First-principles data

PET-OMat-S (machine-learned potential) gives rock-salt ZnTe a bulk modulus of 57 GPa. Experiment gives ZnTe (F-43m) a bulk modulus of 51 GPa.
PBE+D3 predicts that alpha-Bi2Se3 has a bulk modulus of 32 GPa. Experiment gives it a bulk modulus of 53 GPa (rhombohedral tetradymite, 300 K, high-pressure powder XRD).